First-principles data

Hf3Ge3N8 (space group P-6) was studied in HSE06@PBE, where its calculated energy band gap equals 2.9 eV.

anatase (TiO2) (at p = 9 GPa) was studied in r²SCAN, where its calculated energy band gap equals 2.5 eV. Experimentally, TiO2 (anatase, I41/amd) at ambient pressure has a band gap of 3.2 eV (bulk value).

Within rev-vdW-DF2, AgPb4O4Cl (space group P4/n) (-2.25% biaxial strain parallel to (001)) is found to have a calculated energy band gap of 2.2 eV.

Within PET-OMAD-S (machine-learned potential), Si-XII (-1% strain applied along the [0001] axis) is found to have a V/N of 18 Å³ per atom. Experiment gives unstrained Si (Fd-3m) a volume of 20.02 Å³/atom (300 K, diffraction).

A free-standing 2D crystal of NiBrI (at the lattice parameters of NiClI) was studied in PBE+U, where its net spin moment equals 0.7 μB/atom.

Within HSEsol, AgCuS (space group Cmcm) (+2.4% strain along [100], no Poisson relaxation) is found to have a calculated E_g (direct) of 1.263 eV. When unstrained AgCuS (room-temperature orthorhombic (beta), Cmc21) is measured, the band gap is 0.9 eV (optical diffuse reflectance).

PtPd3Ni2Si3 (space group Amm2) (+2% strain applied along the [001] axis) was studied in WC, where its DOS near E_F (about ±0.2 eV) equals 0.208 states/eV per atom.

Within PBE+D3(BJ), WS2 (space group P63/mmc) ((0001) biaxial strain, ε_∥ = +2.4%, ε_⊥ = 0) is found to have a calculated energy band gap of 0.8 eV. When unstrained WS2 (P63/mmc) is measured, the band gap is 1.4 eV (bulk, indirect).

Within r²SCAN, Nb2MoN3 (space group P-6m2) (-3% strain applied along the [1-100] axis) is found to have a mean strain normal to the load axis of 0.790 %.

Within LDA (VWN), TaHf5C4Si2 (space group P-3m1) is found to have a DOS near E_F (about ±0.4 eV) of 0.264 states/eV per atom.

WRu (space group R-3m) was studied in GGA-PBE, where its DOS near E_F (about ±0.4 eV) equals 0.950 states/eV per atom.

Within MACE-MPA-0 (machine-learned potential), VWSe4 (space group Cmmm) (remark: without LO-TO splitting) is found to have a maximum zone-center phonon frequency (no LO-TO splitting) of 230 1/cm.

Within MS2, δ-AuSn (space group P63/mmc) (+2% strain along [1-100], no Poisson relaxation) is found to have a DOS near E_F (about ±0.2 eV) of 0.332 states/eV per atom and an average band velocity magnitude at E_F of 11.28 10⁵ m/s.

Within PBE+U, CsPtCoF6 (space group Imma) is found to have an E_f of -2.2 eV per atom.

W5Ge4Si6 (space group Cm) (+1% biaxial strain parallel to (001)) was studied in r²SCAN, where its DOS near E_F (about ±0.4 eV) equals 0.141 states/eV per atom.

Cs2AgAsCl6 (space group P4/mmm) (at p = 6 GPa) was studied in r²SCAN (remark: doubtful), where its DOS near E_F (about ±0.2 eV) equals 0.116 states/eV per atom.

wurtzite BP was studied in RPBE, where its V/N equals 12 Å³ per atom. When BP (F-43m) is measured, the volume is 11.68 Å³/atom (diffraction).

B1 LaTe ((110) biaxial strain, ε_∥ = +1.5%, ε_⊥ = 0) was studied in r²SCAN, where its DOS near E_F (about ±0.2 eV) equals 0.712 states/eV per atom, its average band velocity magnitude at E_F equals 6.343 10⁵ m/s, its ΔE vs. the undeformed cell equals 5.999 meV/atom and its avg. in-plane stress (+ = tension) equals 1.810 GPa.

Within GGA-PBEsol, CdSnSbBi (space group R3m) is found to have a DOS near E_F (about ±0.2 eV) of 0.182 states/eV per atom.

Within PBE+SOC, zinc-blende SiGe is found to have a V/N of 22 Å³ per atom.

AgLi6BiO6 (space group R-3m) was studied in GGA-PBE (remark: without LO-TO splitting), where its maximum zone-center phonon frequency (no LO-TO splitting) equals 579 1/cm.

Tl2InGaSe4 (space group I-42m) was studied in LDA, where its V/N equals 25 Å³ per atom.

Within r2SCAN+D3(BJ), tetragonal SnO (-1% biaxial strain parallel to (001)) is found to have a DOS near E_F (about ±0.2 eV) of 0.037 states/eV per atom, a ΔE vs. the undeformed cell of 2.372 meV/atom and an avg. in-plane stress (+ = tension) of -1.951 GPa.

Ba2ZrSnO6 (space group P4/mmm) (at the lattice parameters of Pb2ZrSnO6) was studied in GGA-PBE, where its calculated E_g (direct) equals 2.545 eV. Measurements on unstrained BaZr0.5Sn0.5O3 (alloy, Pm-3m) find a band gap of 4.2 eV (UV-vis diffuse reflectance at room temperature).